First-principles data

Q: What does r2SCAN give for pyrite-type PbO2 in Pa-3?
A: The a is 5.367 Å, the ρ is 10.28 g/cm³, the avg. NN distance r_NN is 2.191 Å, the smallest first-neighbour distance of oxygen is 2.191 Å and the longest O bond length in the first coordination shell is 2.191 Å.
Experimentally, PbO2 (plattnerite, P42/mnm) has a density of 9.63 g/cm³ (calculated from X-ray cell).

Task: estimate the PBEsol result for PbMg4Te3Se2 in C2/m.
Answer: Te–neighbour distance averaged over the 6 closest atoms 2.996 Å

Q: What does TASK give for Ca2RuH6 in Fm-3m?
A: The calculated energy band gap is 3.26 eV.

Task: estimate the r2SCAN result for Rb2ZnSe2 in Ibam.
Answer: highest Γ-point phonon frequency of the simulation cell 216.7 cm⁻¹

Q: What does r2SCAN give for CdHfN2 in R-3m (in the ZnHfN2 lattice)?
A: The calculated energy band gap is 1.10 eV.

Task: estimate the r2SCAN result for Cs2NaRhI4Br2 in C2/m (in the Rb2NaRhI4Br2 lattice).
Answer: low-frequency dielectric constant 7.0

Task: estimate the PBEsol result for CsKS in P4/nmm (remark: without LO-TO splitting).
Answer: highest Γ-point phonon frequency 187 cm⁻¹

Task: estimate the PBEsol result for wurtzite ZnO in P63mc (+2.4% biaxial strain in the (10-10) plane).
Answer: average volume per atom 12.0 Å³ per atom
Experiment gives unstrained ZnO (P63mc) a volume of 11.90 Å³/atom (293 K, diffraction).

Task: estimate the PET-OMAD-S (machine-learned potential) result for Ti2CuPdGa2 in P-6m2.
Answer: frequency of the lowest Γ-point optical mode (negative values denote imaginary frequencies) 85.54 cm⁻¹

Q: What does GFN1-xTB (tight binding) give for In4P3As in P3m1 (+0.8% uniaxial strain along [0001])?
A: The frequency of the lowest Γ-point optical mode (negative values denote imaginary frequencies) is 30.03 cm⁻¹.

Task: estimate the DSH result for CsRbBi2S4 in C2.
Answer: calculated E_g (direct) 3.497 eV

Task: estimate the evGW0@r2SCAN result for ScZnRhO4 in Imma (ε_biax = +1.5% in the (100) plane).
Answer: calculated energy band gap 2.38 eV

Task: estimate the LDA result for γ-InSe in R3m (-2.4% uniaxial strain along [11-20]).
Answer: elastic strain energy 3.043 meV per atom and uniaxial stress (tension positive) -1.466 GPa

Task: estimate the r2SCAN result for orthorhombic AgCNS (ε_biax = -2% in the (001) plane).
Answer: elastic strain energy 1.622 meV per atom and average in-plane stress (σ_xx + σ_yy)/2 (tensile > 0) -0.633 GPa

Task: estimate the r2SCAN result for CaO2 in Immm (remark: without LO-TO splitting).
Answer: highest Γ-point phonon frequency 903 cm⁻¹

Task: estimate the PBEsol+D3 result for CdZnSi2As4 in I-4 (+2% biaxial strain in the (100) plane).
Answer: average volume per atom 22.8 Å³ per atom

Task: estimate the SCAN result for NaMgP in P-6m2.
Answer: calculated energy band gap 0.84 eV

Q: What does DD-r2SCANH give for Mg3ZnO4 in C2/m?
A: The calculated energy band gap is 6.66 eV.

Task: estimate the MS-PBEl result for NbRh3Cd2 in P4/mmm.
Answer: enthalpy of formation -0.26 eV atom⁻¹

Q: What does LDA give for PbSTe in P63mc?
A: The enthalpy of formation is -0.08 eV atom⁻¹.

Task: estimate the r2SCAN result for LaGa2Cu3O6 in C2/m.
Answer: enthalpy of formation -1.78 eV atom⁻¹

Task: estimate the HSE06 result for Rb2Ra2SO2 in C2/m.
Answer: calculated energy band gap 1.95 eV

Task: estimate the rVV10 result for H3F2 in P1.
Answer: calculated energy band gap 8.11 eV

Task: estimate the PBEsol result for AgHg2BSe2S2 in Pmn21.
Answer: polycrystalline longitudinal sound velocity 3.635 km/s, transverse elastic wave velocity in the polycrystal 1.722 km/s and Debye temperature (elastic) 206.6 K